PtAsCu6 (Fm-3m, No. 225) | DFT-PBE | density ρ 10.31 g/cc | mean NN distance 2.647 Å | cell parameter a 7.487 Å | ⟨dNN⟩ (As site, 12-fold coordination) 2.647 Å
orthorhombic BaH2 | DFT (r2SCAN) | density ρ 4.185 g/cc | mean NN distance 2.665 Å | cell parameter a 6.792 Å | b-axis lattice constant 4.146 Å | lattice parameter c 7.852 Å | smallest separation between any barium atom and another atom 2.599 Å; vs experiment: density = 4.21 g/cm³ (298 K), a = 6.782, b = 4.16, c = 7.843 Å (orthorhombic cotunnite-type, 298 K, Pnma setting, neutron powder diffraction, on the paper's own axes)
body-centered cubic Ag | DFT-PBEsol | density ρ 10.67 g/cc | mean NN distance 2.794 Å | cell parameter a 3.226 Å | smallest separation between any silver atom and another atom 2.794 Å; vs experiment: Ag (Fm-3m): density = 10.5 g/cm³ (bulk)
TiSnBa2O6 (Fm-3m, No. 225), (001)-plane biaxial strain: +1% | DFT-PBE | density ρ 6.393 g/cc | mean NN distance 2.191 Å | shortest O–X distance (X in the first shell) 1.980 Å | d_max from O to its first coordination shell 2.123 Å | strain perpendicular to the (001) plane -0.674 %